{"compound": "cubic ZnS", "system": "uniaxial strain ∥ [111]: -2%", "method": "DFT-LDA", "remark": "doubtful", "uniaxial stress, positive in tension [GPa]": -2.679}
{"compound": "NaYBi", "space_group": "I4/mmm, no. 139", "method": "revPBE", "volume [Å³/atom]": 30.5}
{"compound": "AgBiO2", "space_group": "P4mm, no. 99", "system": "under an applied pressure of 1.5 GPa", "method": "DFT-LDA", "calculated band gap [eV]": 0.00}
{"compound": "Fe3P", "space_group": "I-4", "method": "DFT (PBE)", "volume [Å³/atom]": 11.2}
{"compound": "PbFe2HfO6", "space_group": "R32, no. 155", "method": "WC", "density of states within about 0.2 eV of the Fermi level [states/eV per atom]": 0.449, "spin polarisation near the Fermi level [%]": -79.26, "largest spin moment on one atom [μB]": 2.545}
{"compound": "MgNb2O6", "space_group": "P-42_1m, no. 113", "system": "uniaxially strained by +2.25% along [110], zero transverse strain", "observed": "unstrained MgNb2O6 (Pbcn): optical gap 4.2 eV (single crystal, 15 K, optical absorption edge)", "method": "HSE06@PBE", "calculated smallest direct gap [eV]": 4.513}
{"compound": "Pb2HfNbO6", "space_group": "P4/mmm, no. 123", "system": "P4/mmm configuration, 67% heteroatomic pairs", "method": "r2SCAN meta-GGA", "volume [Å³/atom]": 13.7}
{"compound": "YAl4BN6", "space_group": "P3m1, no. 156", "method": "DFT (PBEsol)", "density [g/cm³]": 3.744, "mean distance to the nearest neighbour [Å]": 1.841, "lattice constant a [Å]": 3.136, "lattice constant c [Å]": 15.19, "mean distance from the Al site to its 4 nearest neighbours [Å]": 1.897}
{"compound": "AgCdN", "space_group": "P6_3/mmc, no. 194", "method": "PBE+D3(BJ)", "volume [Å³/atom]": 15.5}
{"compound": "pyrochlore In2Mn2O7", "system": "ferromagnetic", "method": "HSE06 hybrid DFT", "net magnetic moment [μB/atom]": 0.55}
{"compound": "K4ZnP2", "space_group": "R-3m, no. 166", "method": "PET-OMat-S (machine-learned potential)", "lowest optical phonon at the zone centre (negative if imaginary) [cm⁻¹]": 51.80}
{"compound": "T′-La2CuO4", "system": "uniaxial strain ∥ [100]: +1.5%", "method": "PBE+D3", "remark": "doubtful", "density of states within about 0.2 eV of the Fermi level [states/eV per atom]": 0.140}